DFT results

Crystal & Symmetry & Case & Method & Remark & Result & experiment \\
\hline
rhombohedral LiBe$_2$AlO$_4$ & R$\bar{3}$m & - & r2SCANh & - & calculated band gap 9.1 eV & - \\
trigonal NaCa$_6$Mn$_7$Te$_{14}$ & P$\bar{3}$ & - & DFT-r2SCAN & - & bulk modulus 46 GPa & - \\
MnRhB & Amm2 & - & DFT-r2SCAN & the magnetic order is undecided & largest atomic moment 3.64 μB; magnetisation 0.54 T; size of the spin polarisation at Fermi level 11 %; lead of parallel spins over the best other order -44 meV per magnetic atom & - \\
6H-BaTcO$_3$ & - & - & DFT-r2SCAN & - & largest atomic moment 1.46 μB; magnetisation 0.00 T; lead of parallel spins over the best other order -307 meV per magnetic atom & - \\
LaMnF6 & P21/c & - & r2SCAN+U & - & volume 14 Å³ per atom & - \\
orthorhombic AlRuO$_4$ & Cmmm & - & DFT-r2SCAN & - & net moment 0.0 μB per atom & - \\
tetragonal ScCd$_2$Sn & P4/mmm & - & r2SCAN+rVV10 & - & shear modulus 42 GPa; Young's modulus 105 GPa & - \\
rhombohedral Y$_4$InN$_5$ & R$\bar{3}$m & - & r2SCAN+rVV10 & - & net moment 0.0 μB per atom & - \\
R-phase bismuth iron oxide & - & - & r2SCAN+U & - & density 8.30 g/cm³; energy above competing phases 4 meV/atom & density = 8.31 g/cm³ (polycrystal, pycnometer) \\
rhombohedral Hf$_2$Mn$_3$Co & R$\bar{3}$m & - & DFT-r2SCAN & the magnetic order is undecided & largest atomic moment 3.03 μB; magnetisation 1.01 T; size of the spin polarisation at Fermi level 21 %; lead of parallel spins over the best other order 1 meV per magnetic atom & - \\
monoclinic GeNbO$_3$F & P2$_1$/c & - & DFT-HSE06 & - & net moment 0.0 μB per atom & - \\
triclinic SnSF$_2$ & P$\bar{1}$ & - & r2SCAN+rVV10 & - & calculated band gap 1.9 eV & - \\
triclinic NbVF$_6$ & P$\bar{1}$ & - & r2SCAN+U & - & bulk modulus 15 GPa & - \\
tetragonal TlAuS$_2$ & P4/mbm & - & DFT-HSE06 & - & calculated least direct gap 1.28 eV; calculated band gap with spin-orbit coupling 0.52 eV & - \\
Sr2CuFeN2 & P42/mnm & - & DFT-r2SCAN & - & calculated least direct gap 0.14 eV & - \\
tetragonal NaBC$_2$O$_6$ & I$\bar{4}$2d & - & DFT-HSE06 & - & volume 12 Å³ per atom & - \\
tetragonal MnCo$_3$Ga$_8$ & P4/mmm & - & DFT-r2SCAN & the magnetic order is undecided & net moment 0.0 μB per atom & - \\
orthorhombic Pd$_2$SnBi$_2$ & Cmcm & - & r2SCAN+rVV10 & - & energy of formation -0.3 eV per atom & - \\
MgO & Pm-3m & - & DFT-r2SCAN & - & volume 9 Å³ per atom & MgO (Fm-3m): volume = 9.34 Å³/atom (296 K, diffraction) \\
monoclinic InV$_3$O$_8$ & C2/c & - & r2SCAN+U & - & density 4.30 g/cm³; energy above competing phases 17 meV/atom & - \\
orthorhombic BiPaS$_4$ & Pmc2$_1$ & - & HSE06 with spin-orbit coupling & - & excess of the least direct gap over the band gap by HSE06 with spin-orbit coupling 0.27 eV; narrowing of HSE06's band gap by spin-orbit coupling 0.09 eV & - \\
orthorhombic TiO(OH) & Pnma & - & r2SCAN+U & - & largest atomic moment 0.66 μB; magnetisation 0.00 T; lead of parallel spins over the best other order -16 meV per magnetic atom & - \\
orthorhombic NdCuO$_3$ & Pnma & - & r2SCAN+U & 4f levels left out & calculated band gap 0.4 eV & - \\
tetragonal Ni$_4$Pd$_{13}$Sn$_3$ & P4/mmm & double counting: fixed, bands: r2scan, kelvin: 600 & r2SCAN+DMFT at 600 K with a fixed double counting, paramagnetic & - & paramagnet's gap by DMFT 0.0 eV; paramagnet's largest lasting local moment along one axis by DMFT 0.65 μB & - \\
CaMg9V5O15 & Cm & - & r2SCAN+U & - & density 4.23 g/cm³; energy above competing phases 35 meV/atom & - \\
triclinic TaC$_2$O$_6$ & P1 & - & r2SCAN+rVV10 & - & net moment 0.0 μB per atom & - \\
CaCu6MnTc8O24 & R3 & - & r2SCAN+U+rVV10 & the magnetic order is undecided & largest atomic moment 4.46 μB; magnetisation 0.03 T; lead of parallel spins over the best other order -209 meV per magnetic atom & - \\
orthorhombic Mn$_2$BO$_4$ & Pnma & - & r2SCANh & - & volume 10 Å³ per atom & - \\
rhombohedral BiRh$_3$S$_6$ & R$\bar{3}$ & - & r2SCAN+rVV10 & - & calculated band gap 0.6 eV & - \\
orthorhombic LiCdBi & Pnma & - & r2SCAN+D4 & - & volume 27 Å³ per atom & - \\
cubic Ti$_7$FeC$_6$N$_2$ & Fm$\bar{3}$m & - & DFT-r2SCAN & - & density 5.25 g/cm³; energy above competing phases 125 meV/atom; cohesive energy 6.80 eV/atom; states at Fermi level 0.27 per eV per atom & - \\
orthorhombic Zr$_2$WMn$_2$Fe & Cmcm & double counting: fixed, bands: r2scan, kelvin: 600 & r2SCAN+DMFT at 600 K with a fixed double counting & - & magnetic ions' share of the states at the poorer edge of the gap by DMFT, taken as 0 if there is no gap or a wide band sets it 0.00 % & - \\